{"compound": "Mg4ZnSe5", "space_group": "R3m, #160", "method": "HSE06+D3", "average volume per atom [Å3/atom]": 25}
{"compound": "rock-salt CsF", "space_group": "Fm-3m", "measured": "volume = 27.11 Å³/atom (diffraction)", "method": "r2SCAN+rVV10", "average volume per atom [Å3/atom]": 26}